Simulation summary

Q: What does PBE give for ordered InTe0.5S0.5 (space group R-3m, #166)?
A: The electronic density of states near the Fermi level (within about 0.2 eV) is 0.511 states/eV per atom and the average Fermi velocity is 6.805 10⁵ m/s.

Q: What does PBE give for Ag3CdNiSe4 (space group P-43m, #215) (ferromagnetic)?
A: The formation energy is -0.06 eV/atom.

Task: estimate the r²SCAN result for Ag2PdO2 (space group Immm) (+3.6% biaxial strain in the (001) plane).
Answer: calculated E_g 0.24 eV

Q: What does PBEsol give for a sheet of ZrNBr (on the lattice of ZrNCl)?
A: The EA is 4.57 eV.

Q: What does PBE+D3(BJ) give for HfTaS2Se2 (space group Pm, #6) (-1.5% (100) biaxial strain)?
A: The electronic density of states near the Fermi level (within about 0.2 eV) is 0.328 states/eV per atom, the E_strained − E_unstrained is 5.433 meV/atom and the direction-averaged in-plane stress σ_ip (positive for tension) is -2.776 GPa.

Q: What does LDA give for MgYAuCd (space group F-43m, #216) (remark: doubtful: it includes the strain energy of another functional's geometry)?
A: The formation energy is -0.56 eV/atom.

Q: What does WC give for Zr2InC MAX phase (space group P63/mmc, #194) (uniaxial strain ∥ [0001]: -1%)?
A: The electronic density of states near the Fermi level (within about 0.2 eV) is 0.297 states/eV per atom.

Q: What does PET-OMat-S+D3(BJ) (machine-learned potential) give for In2ScAlO6 (space group Cm, #8)?
A: The atomic volume is 12.0 Å^3/atom.

Q: What does PET-OMat-S (machine-learned potential) give for ordered Zr0.5Ti0.5CrFe (space group Amm2, #38) (-2% (010) biaxial strain)?
A: The atomic volume is 13.4 Å^3/atom.

Q: What does PBEsol give for TaNb2V2N5 (space group R3m, #160)?
A: The calculated E_g is 0.00 eV.

Task: estimate the PBEsol result for zincblende tungsten carbide.
Answer: atomic volume 12.7 Å^3/atom
When WC (P-6m2) is measured, the volume is 10.38 Å³/atom (diffraction).

Q: What does r²SCAN give for ordered Sc0.25Al0.75N (space group Cm, #8) (-1% (100) biaxial strain)?
A: The atomic volume is 11.2 Å^3/atom.

Task: estimate the optB88-vdW result for ordered HfS1.25Te0.75 (space group Pm, #6) (remark: doubtful: it includes the strain energy of another functional's geometry).
Answer: formation energy -1.46 eV/atom

Q: What does r2SCAN+D3(BJ) give for PbSiAs2 (space group R3m, #160) (under an applied pressure of 3 GPa)?
A: The atomic volume is 26.3 Å^3/atom.

Q: What does PBEsol give for o-phosphorus(V) oxide?
A: The calculated E_g is 5.39 eV.
As measured, P2O5 (amorphous) has an optical gap of 8.6 eV (UV absorption edge).

Q: What does PBE give for La2NiO4 (space group I4/mmm)?
A: The atomic volume is 13.5 Å^3/atom.
Experiment gives it a volume of 13.61 Å³/atom (diffraction).

Task: estimate the HSE06@PBE result for ordered LiTa0.5Nb0.5O3 (space group C2, #5).
Answer: calculated E_g (direct) 5.809 eV

Q: What does revPBE give for Ca2SiN2Cl2 (space group C2/m, #12) (under an applied pressure of 2 GPa)?
A: The atomic volume is 19.8 Å^3/atom.

Q: What does LDA give for a sheet of ZrTiSn2S8 (-1.5% biaxial strain in its plane)?
A: The WF is 6.54 eV.

Q: What does PBEsol give for ordered Sc0.75In0.25N (space group C2/m, #12)?
A: The conduction-band effective mass is 0.48 m0.

Task: estimate the PBEsol result for aluminum nitride (AlN) (remark: without LO-TO splitting).
Answer: top zone-centre optical mode 715 cm^-1
When AlN (F-43m) is measured, the highest zone-centre phonon is 646 cm⁻¹ (film, infrared spectroscopic ellipsometry).

Q: What does PBEsol give for MoPtNi (space group Imm2, #44) (+2% strain along [001], no Poisson relaxation)?
A: The calculated E_g is 0.00 eV.

Task: estimate the r²SCAN result for CuMgSe2 (space group R3m, #160).
Answer: electronic density of states near the Fermi level (within about 0.2 eV) 0.582 states/eV per atom and average Fermi velocity 3.593 10⁵ m/s

Q: What does PBE give for PbCdSe2 (space group R3m)?
A: The atomic volume is 34.6 Å^3/atom.

Q: What does PBE give for TiV2NbO8 (space group C2/m, #12) ((010) plane strained biaxially by +1%, remaining dimensions unchanged)?
A: The net magnetization is 0.25 μB per atom.

Q: What does PBE give for LaLuAl2O6 (space group I-42m, #121)?
A: The conduction-band effective mass is 0.77 m0.

Q: What does RPBE give for strontium orthoplumbate (Sr2PbO4) (space group Pbam, #55)?
A: The conduction-band effective mass is 0.39 m0.

Q: What does r²SCAN give for ScYAl2O6 (space group Imm2, #44)?
A: The atomic volume is 9.8 Å^3/atom.

Task: estimate the LDA result for Mg2AsBr (space group P3m1, #156).
Answer: formation energy -0.89 eV/atom

Task: estimate the PBE result for RuPC (space group Pmm2, #25).
Answer: mass per unit volume 6.771 g/cm³, average nearest-neighbor distance 1.812 Å, a-axis lattice constant 2.886 Å, unit-cell edge length b 5.065 Å, c-axis lattice parameter 4.834 Å and Ru-site bond length averaged over the 2 nearest neighbours 2.138 Å

Q: What does PBEsol give for ordered KTa0.5Nb0.5O3 (space group P4/mmm, #123)?
A: The calculated E_g (direct) is 1.942 eV.

Q: What does SevenNet-l3i5 (machine-learned potential) give for Sr3HfTi2O9 (space group P4/mmm, #123) (remark: without LO-TO splitting)?
A: The top zone-centre optical mode is 739 cm^-1.